| compound | symmetry | case | functional | remark | theoretical bandgap [eV] | lab value |
|---|---|---|---|---|---|---|
| MgZnO2 | P3m1 | - | GW (G0W0 from PBE) | - | 3.37 | MgZnO2 (alloy, P63mc): band gap 4.5 eV (film) |
| CdIBr | P4/nmm | on the lattice of PbIBr | r2SCAN meta-GGA | - | 0.00 | - |
| TaCl2I2 | Immm | - | rev-vdW-DF2 | - | 1.01 | - |
| WTiS2Se2 | P3m1 | - | GFN1-xTB (tight binding) | doubtful: it relaxed to a cell whose proportions differ from the given one's by over 8% | 0.00 | - |